formula & space group & case & theory & remark & computed lowest direct bandgap [eV] & expt. \\
\hline
SnGe$_2$Si$_3$N$_8$ & No. 5 & +2% biaxial strain in the (001) plane & HSE06@PBE & - & 3.714 & - \\
ordered RuGe$_{0.5}$Si$_{0.5}$ & No. 4 & - & GW (G0W0@PBE) & doubtful: the k-points may have missed a band edge, or a crossing of bands & 0.448 & RuGe0.5Si0.5 (alloy, P213): band gap = 0.2 eV (electrical transport) \\